Formula	Space group	Functional	B_0 [GPa]	expt.
BaCa(CO3)2	P321	r2SCAN meta-GGA	66	bulk modulus = 60 GPa (alstonite, earlier experiment)